Calculated properties

* MoZrSi [P-62m], with the lattice vectors of ZrRuSi: r2SCAN mean distance to the nearest neighbour 2.588 Å, mean distance from the Mo site to its 12 nearest neighbours 2.820 Å
* MoN [P63/mmc], +2% biaxial strain in the (0001) plane: r2SCAN volume 10 Å³/atom; vs experiment: unstrained MoN (P63mc): volume 10.01 Å³/atom (diffraction)
* diopside (calcium magnesium metasilicate), under biaxial strain of -2% in the (001) plane: r2SCAN mean electron mass 0.45 m_e
* ReTiTe₄ [P-6m2], pressure: 0.5 GPa: PBEsol net moment 0.0 μB/atom
* boron nitride, two-dimensional crystal: HSE06 calculated smallest direct gap 6.096 eV
* AlGa₆Sb₇ [R3m], uniaxial strain ∥ [0001]: +0.8%: PET-OMat-S (machine-learned potential) volume 30 Å³/atom
* MnAgCs₂F₆ [Fm-3m]: MACE-MPA-0 (machine-learned potential) volume 18 Å³/atom
* TiSi2O6 [C2], -2.4% uniaxial strain along [010]: PBE hole mass (harmonic mean over directions) 2.696 m_e, energy relative to the unstrained cell 1.822 meV/atom, uniaxial stress, positive in tension -1.227 GPa
* VCaO₃ [Cmcm]: PBEsol energy of formation -2.8 eV/atom
* ordered Ta₀.₂₅Nb₀.₇₅As₀.₅P₀.₅ [Cm]: MACE-MPA-0 (machine-learned potential) energy of formation -0.8 eV/atom
* CeLaBr₆ [P-6]: PBE+D3(BJ)+U net moment 0.1 μB/atom
* ordered Nb₀.₈Ta₀.₂N [P-6m2], uniaxial strain ∥ [0001]: -1%: PBEsol lattice constant a 2.938 Å, lattice constant c 14.16 Å, density 9.773 g/cm³, mean distance to the nearest neighbour 2.207 Å, shortest distance from N to its first shell of neighbours 2.207 Å, longest distance from N to its first shell of neighbours 2.215 Å
* B3 aluminium phosphide, under biaxial strain of +1.6% in the (110) plane: PBEsol static permittivity 11; vs experiment: unstrained AlP (F-43m): static permittivity 9.8 (300 K)
* ordered Cd₀.₅Hg₀.₅S₀.₅Te₀.₅ [P4/mmm], with the lattice vectors of PbHgSTe: PBEsol (remark: doubtful) density of states within about 0.2 eV of the Fermi level 0.272 states/eV per atom, mean Fermi velocity 7.634 10⁵ m/s
* ordered Cd₀.₂Hg₀.₄Zn₀.₄S [Imm2]: Stillinger-Weber (force field) (remark: without LO-TO splitting) top optical phonon 448 cm-1
* VScCa₂O₆ [I4/m], under biaxial strain of -2% in the (001) plane: SevenNet-0 (machine-learned potential) volume 12 Å³/atom
* W₄K₃O₁₂ [Im-3m], uniaxial strain ∥ [001]: +1%: r2SCAN density of states within about 0.4 eV of the Fermi level 0.177 states/eV per atom
* CrCa₃SrO₆ [C2/c]: PBE+U volume 14 Å³/atom
* AgLiO [P4/mmm]: SevenNet-0 (machine-learned potential) lowest optical phonon at the zone centre (negative if imaginary) 141.4 cm⁻¹
* WCaBa₂S₆ [I4/m], under biaxial strain of +3% in the (100) plane, other dimensions fixed: CHGNet 0.3.0+D3(BJ) (machine-learned potential) energy relative to the unstrained cell 13.47 meV/atom, mean in-plane stress, positive in tension 2.590 GPa
* AlB₆N₄P₃ [Cm]: LAK (remark: doubtful) density of states within about 0.4 eV of the Fermi level 0.081 states/eV per atom
* ordered KGeCl₁.₅Br₁.₅ [P-4m2]: PBEsol (remark: doubtful: the gap is so narrow that the bands may be inverted) mean electron mass 0.07 m_e
* 1T-chromium disulfide: LDA density of states within about 0.2 eV of the Fermi level 0.734 states/eV per atom, mean Fermi velocity 2.441 10⁵ m/s, spin polarisation near the Fermi level 83.71 %, largest spin moment on one atom 2.117 μB
* Al₂InAsSb₂ [I-4m2]: r2SCAN (remark: doubtful: it includes the strain energy of another functional's geometry) energy of formation -0.3 eV/atom
* silver sulphide [Cmcm], under biaxial strain of -1.2% in the (100) plane: PBEsol longest distance from Ag to its first shell of neighbours 2.636 Å, strain normal to the (100) plane 0.913 %
* rhombohedral TaBiBa₂O₆: HSEsol calculated smallest direct gap 3.543 eV; vs experiment: TaBiBa2O6 (R-3): band gap 3.2 eV (film, 40 nm, optical absorption)
* B₂NSb [P3m1]: PBEsol density of states within about 0.2 eV of the Fermi level 0.240 states/eV per atom, mean Fermi velocity 4.446 10⁵ m/s
* ordered Zr₀.₄Ti₀.₆N [C2/m]: PET-OMAD-S (machine-learned potential) bulk modulus 249 GPa
* gamma-silver(I) iodide, under biaxial strain of +3% in the (001) plane: HSE06 calculated band gap 2.4 eV; vs experiment: unstrained AgI (zincblende, F-43m): band gap 2.8 eV
* ordered BaHf₀.₅Ti₀.₅O₃ [Fm-3m]: r2SCAN (remark: doubtful) hole mass (harmonic mean over directions) 1.154 m_e
* ordered Hf₀.₅Ti₁.₅N [Amm2]: r²SCAN+rVV10 density of states within about 0.2 eV of the Fermi level 0.439 states/eV per atom
* ordered Ga₁.₅Al₀.₅NAs [Cmm2]: PBEsol density 5.303 g/cm³, mean distance to the nearest neighbour 2.100 Å, lattice constant a 7.111 Å, lattice constant b 7.185 Å, lattice constant c 5.075 Å, mean distance from the As site to its 4 nearest neighbours 2.372 Å